Calculated properties

* tetragonal MnFe2Ni9 in P4/mmm, -0.5% equibiaxial strain in (001): MEAM (force field) volume 11 Å³ per atom
* orthorhombic ordered InP0.5Sb0.5 in Pmn2_1: PBE volume 31 Å³ per atom
* orthorhombic ordered W0.5Mo0.5 in Imma, relaxed from Imma: EAM (force field) volume 16 Å³ per atom
* orthorhombic AuNi2Sn in Amm2: PW91 volume 16 Å³ per atom
* trigonal InAuSb2 in P3m1: LDA volume 30 Å³ per atom
* hexagonal WMoS2Te2 in P-6m2, -0.8% equibiaxial strain in (0001): r²SCAN+rVV10 volume 21 Å³ per atom
* CoPtCu6 in P-6m2, -0.75% biaxial strain in the (0001) plane: MACE-MPA-0 (machine-learned potential) volume 12 Å³ per atom
* In3PAs2 in I-4m2: PBE volume 29 Å³ per atom
* orthorhombic YAl3N4 in Pmmm: PET-MAD-S 1.6 (machine-learned potential) volume 10 Å³ per atom
* pyrite-type PdSe2: r²SCAN+SOC volume 20 Å³ per atom [experiment: PdSe2 (Pbca): volume = 21.20 Å³/atom (diffraction)]
* orthorhombic BaSrZr2O6 in Amm2: PBE volume 15 Å³ per atom
* HfSeTe in P2/m, -1.2% uniaxial strain along [100]: MACE-MPA-0+D3(BJ) (machine-learned potential) volume 27 Å³ per atom
* orthorhombic CO2 in C222_1: r²SCAN volume 8 Å³ per atom [experiment: CO2 (Pa-3): volume = 14.82 Å³/atom (150 K, diffraction)]
* wurtzite SiC, -1% equibiaxial strain in (0001): Tersoff (force field) volume 10 Å³ per atom [experiment: unstrained SiC (P63mc): volume = 10.34 Å³/atom (diffraction)]
* TaNbCN in P4/mmm: r²SCAN volume 11 Å³ per atom
* orthorhombic NaCrRhO4 in Imma: PBE+U volume 12 Å³ per atom
* CuAl2-type Zr2Ni, +1.6% equibiaxial strain in (001): PBE volume 19 Å³ per atom [experiment: unstrained Zr2Ni (I4/mcm): volume = 18.32 Å³/atom (diffraction)]
* Sn2S3Se in P3m1, -3.6% biaxial strain in the (0001) plane: PET-MAD-S 1.6+D3(BJ) (machine-learned potential) volume 23 Å³ per atom
* monoclinic TlGaSeTe in Pm: MACE-MPA-0 (machine-learned potential) volume 31 Å³ per atom
* InN: PBE volume 16 Å³ per atom [experiment: volume = 15.39 Å³/atom (diffraction)]
* W6MoN7 in P-6m2, +2% biaxial strain in the (11-20) plane: r²SCAN volume 10 Å³ per atom
* LiZn4PBi2 in P4/mmm: PBE volume 28 Å³ per atom
* tetragonal BaSrTi2O6 in P4mm, +1.6% equibiaxial strain in (001): PET-MAD-S 1.6+D3(BJ) (machine-learned potential) volume 12 Å³ per atom
* tetragonal Na2MnCoAs2 in P-4m2, +1.6% equibiaxial strain in (110): PBEsol (remark: doubtful) volume 18 Å³ per atom